Calculated properties

* monoclinic hafnium zirconium tantalum nitride (HfZrTaN3) [C2/c, No. 15]: HSE06 V/N 11.3 A^3/atom
* tetragonal LiLa2AuO2Se2 [P-4m2, No. 115], +2.4% (001) biaxial strain: r²SCAN+D3(BJ)-ATM V/N 19.5 A^3/atom
* Au4CuGaAs [P4/mmm]: r²SCAN V/N 17.6 A^3/atom
* NiAs-type BaO [P63/mmc], +1.2% uniaxial strain along [1-100]: PBEsol V/N 19.9 A^3/atom
* CuNb2Sb3 [P-4m2], -1.5% uniaxial strain along [001]: HSE06 V/N 19.4 A^3/atom
* Al3BP3Sb [Amm2]: r²SCAN V/N 20.1 A^3/atom
* L12 Pt3Sn: optB88-vdW V/N 16.8 A^3/atom [measured: volume = 16.00 Å³/atom (diffraction)]
* trigonal chromium gallium telluride (CrGa2Te4) [P-3m1, No. 164]: rVV10 V/N 30.6 A^3/atom
* hexagonal Y-Zn-Ga compound YZnGa [P6_3mc, No. 186], at 4 GPa: r²SCAN+SOC V/N 19.1 A^3/atom
* monoclinic barium bismuthate [C2/m, No. 12], -1% (001) biaxial strain: SevenNet-l3i5 (machine-learned potential) V/N 17.1 A^3/atom [measured: unstrained BaBiO3 (C2/m): volume = 16.51 Å³/atom (diffraction)]
* trigonal Pd-Sn compound Pd2Sn3 [P-3m1, No. 164]: HSE06 V/N 21.4 A^3/atom
* NaLuBi2O6 [R3]: r²SCAN V/N 14.7 A^3/atom
* cubic Mg-Y-Ir compound MgYIr4 [F-43m, No. 216]: mBEEF V/N 16.6 A^3/atom
* monoclinic SnGe5P6 [Cm, No. 8], at 6 GPa: HSE06+D3(BJ) V/N 19.4 A^3/atom
* tetragonal Zn-Ni-Ga-Al compound ZnNiGaAl [P4mm, No. 99]: MS0 V/N 13.4 A^3/atom
* tetragonal cesium rubidium lithium sulfide (CsRbLi2S2) [P4mm, No. 99]: SG4 V/N 24.2 A^3/atom
* tetragonal HfSb2 (hafnium diantimonide) [P4/nmm, No. 129]: r²SCAN+rVV10+SOC V/N 23.9 A^3/atom [measured: HfSb2 (Pnnm): volume = 24.00 Å³/atom (diffraction)]
* Ca4SbTe2Cl [I4/mmm]: PBEsol V/N 30.0 A^3/atom
* tetragonal ordered In0.2Al0.8Sb [I-4, No. 82]: PET-OMAD-S (machine-learned potential) V/N 30.1 A^3/atom
* rhombohedral lithium gold hydride (LiAuH2) [R-3m, No. 166], -3% uniaxial strain parallel to [0001]: PBEsol V/N 9.9 A^3/atom
* MgHg4SeTe4 [Imm2]: LDA V/N 32.4 A^3/atom
* tetragonal zirconium nickel silicide (Zr2NiSi2) [P4/mbm, No. 127]: PBEsol V/N 15.8 A^3/atom
* orthorhombic Ga2Al4N3As3 [Pmm2, No. 25]: PET-OMAD-S (machine-learned potential) V/N 15.7 A^3/atom
* tetragonal W-Ru-Ni compound WRuNi2 [P4/mmm, No. 123]: WC V/N 12.4 A^3/atom
* tetragonal K2ZnCl4 (potassium tetrachlorozincate) [I4/mmm, No. 139]: PBEsol V/N 26.1 A^3/atom [measured: K2ZnCl4 (Pna21): volume = 29.54 Å³/atom (diffraction)]
* orthorhombic potassium titanium fluoride (KTiF5) [Immm, No. 71]: r²SCAN V/N 18.0 A^3/atom
* monoclinic ordered ZrS0.5Se1.5 [Pm, No. 6]: rVV10 V/N 25.4 A^3/atom
* monoclinic Lu2Cu2S2TeSe [Cm, No. 8]: GAM V/N 24.5 A^3/atom
* Pb2CdSnTe4 [R-3m]: MACE-MPA-0 (machine-learned potential) V/N 33.0 A^3/atom
* orthorhombic Mg2Zn2STe3 [Pmm2, No. 25], +2% uniaxial strain parallel to [100]: PBEsol V/N 28.1 A^3/atom
* orthorhombic PbZrO3 (lead zirconate) [Ima2, No. 46]: SevenNet-0 (machine-learned potential) V/N 16.2 A^3/atom [measured: PbZrO3 (Pbam): volume = 14.25 Å³/atom (300 K, diffraction)]
* orthorhombic Ta3GeC [Cmcm, No. 63]: HSE03 V/N 14.5 A^3/atom